Within r2SCAN, trigonal N2 Sn1 Zn1 (P3m1, #156) is found to have a bulk modulus B0 of 178 GPa.
tetragonal Cu1 Ge4 Mn3 Nd2 (P-4m2, #115) was studied in r2SCAN, where its bulk modulus B0 equals 88 GPa.
Measurements on BAsO4 (I-4) find a bulk modulus of 49 GPa (powder, high-pressure X-ray diffraction). quartz-type BAsO4 was studied in r2SCAN, where its bulk modulus B0 equals 87 GPa.
orthorhombic Ga1 Ti3 Zn2 (Cmmm, #65) was studied in PBEsol, where its bulk modulus B0 equals 126 GPa.
orthorhombic ordered Zr0.25Ti0.75N (Cmmm, #65) was studied in r2SCAN+rVV10, where its bulk modulus B0 equals 287 GPa.
Within r2SCAN+rVV10, hexagonal O1 Sn3 Zr5 (P63/mcm, #193) is found to have a bulk modulus B0 of 133 GPa.
Within r2SCAN, orthorhombic BaCu2S2 is found to have a bulk modulus B0 of 73 GPa.
orthorhombic Al1 Lu1 O3 (Pnma, #62) was studied in r2SCAN+D4, where its bulk modulus B0 equals 225 GPa.
Within r2SCAN, AcAg (Pm-3m) is found to have a bulk modulus B0 of 48 GPa.
Within r2SCAN, tetragonal Al2 Ge2 Rb1 (I4/mmm, #139) is found to have a bulk modulus B0 of 33 GPa.
Within r2SCAN, cubic B6 Co20 V3 (Fm-3m, #225) is found to have a bulk modulus B0 of 240 GPa.
Cu8Mn7PdO16 (P-1) was studied in r2SCAN+U, where its bulk modulus B0 equals 129 GPa.
CoGaAl (Pmmm) was studied in r2SCAN, where its bulk modulus B0 equals 135 GPa.
In the lab, NiAl (Pm-3m) shows a bulk modulus of 166 GPa. B2 NiAl (Pm-3m) was studied in r2SCAN, where its bulk modulus B0 equals 178 GPa.
Pd5PtSi (P4/mmm) was studied in r2SCAN, where its bulk modulus B0 equals 192 GPa.
Within r2SCAN+rVV10, Ca3Cu11 (Immm) is found to have a bulk modulus B0 of 58 GPa.